DFT results

We ran GGA-PBEsol on rock-salt BaTe [Fm-3m] and found that its computed smallest direct gap is 1.818 eV. When InBN2 [Amm2] is calculated with vdW-DF-C09, the hole mass (harmonic mean over directions) is 1.264 m_e. When AlBN2 [P3m1] (+2.25% shear strain between [1-100] and [11-20]) is calculated with RPBE, the computed band gap is 4.22 eV. We ran GGA-PBEsol on Ru3Co6Cu5 [P3m1] and found that its volume is 11.5 Å³/atom. We ran vdW-DF-cx on orthorhombic CaBr2 and found that its mean electron effective mass is 0.81 m_e. When A15 Nb3Ge is calculated with GGA-PBEsol, the volume is 16.6 Å³/atom. Experimentally, it has a volume of 17.25 Å³/atom (diffraction). We ran GGA-PBEsol on FeTi2S4 [C2/m] (+3% biaxial strain in the (001) plane) (remark: doubtful: the average over energy may be far from the value at the Fermi level itself, and can even change the other way) and found that its density of states within about 0.2 eV of the Fermi level is 0.571 states/eV per atom. We ran GGA-PBEsol on HfTiAg [I4mm] and found that its volume is 18.2 Å³/atom. We ran GGA-PBEsol on an ultrathin sheet of NbO2 (-1.6% uniaxial strain along a shortest lattice vector) and found that its lowest optical phonon at the zone centre (negative if imaginary) is 291.0 cm⁻¹. We ran Stillinger-Weber (force field) on an ultrathin sheet of ordered W0.5Mo0.5Se2 (-2% biaxial strain in its plane) (remark: without LO-TO splitting) and found that its highest zone-center phonon frequency is 392 cm-1. When Pb2ScSbO6 [Amm2] is calculated with SevenNet-l3i5+D3(BJ) (machine-learned potential) (remark: without LO-TO splitting), the highest zone-center phonon frequency is 707 cm-1. When NaBiS2 [I41/amd] (+2% biaxial strain in the (001) plane) is calculated with HSE06@PBE, the computed band gap is 1.22 eV. Measurements on NaBiS2 (alloy, Fm-3m) find a band gap of 1.4 eV (nanostructure, optical absorption). When Li6CTe [P-6m2] is calculated with GGA-PBE, the density is 2.405 g/cm³, the mean distance to the nearest neighbour is 2.253 Å, the lattice constant a is 4.305 Å, the lattice constant c is 7.799 Å and the mean distance from the Li site to its first shell of neighbours is 2.608 Å. We ran SCAN on ordered Ga0.5Al0.125In0.375As [R3m] and found that its hole mass (harmonic mean over directions) is 0.109 m_e. When GaHfN2F [P-6m2] is calculated with PET-MAD-S 1.6 (machine-learned potential), the elastic constant C44 is 10.13 GPa and the Poisson's ratio (Hill average) is 0.400. When an ultrathin sheet of ordered In0.5Ga0.5Te is calculated with GGA-PBE, the computed band gap is 1.25 eV. When C15 ThRu2 is calculated with r2SCAN+rVV10, the density of states within about 0.2 eV of the Fermi level is 1.171 states/eV per atom. When Sn2VTe3S2Se [P3m1] is calculated with PBE+D3(BJ), the volume is 24.8 Å³/atom. When AsBiO4 [Cmcm] is calculated with GGA-PBE, the lowest optical phonon at the zone centre (negative if imaginary) is -101.9 cm⁻¹, the mean electronic relative permittivity is 4.518 and the long-wavelength refractive index (mean over directions) is 2.126. When AsBiO4 (β, I41/a) is measured, the refractive index is 2.2 (at 589 nm, only one index listed). When W4Mo3 [Fmm2] (+2% uniaxial strain along [010]) is calculated with GGA-PBEsol, the volume is 15.7 Å³/atom. We ran DFT-LDA on ordered Hf0.5Zr0.5I2Cl2 [P2] and found that its shear modulus (Hill average) is 9.57 GPa and its Young's modulus (Hill average) is 25.06 GPa. When SnO2 [P42/mnm] (on the lattice of RuO2) is calculated with RPBE, the lowest optical phonon at the zone centre (negative if imaginary) is -190.2 cm⁻¹. When an ultrathin sheet of ordered Mg0.5Cd0.5Cl2 (+4% uniaxial strain in its plane, at right angles to a shortest lattice vector, other dimensions held) is calculated with r2SCAN meta-GGA, the ionization energy is 8.25 eV. We ran GGA-PBEsol on MgSnO3 [R32] (+2.4% uniaxial strain along [11-20], other dimensions held) and found that its energy relative to the unstrained cell is 5.053 meV/atom and its uniaxial stress, positive in tension is 6.291 GPa.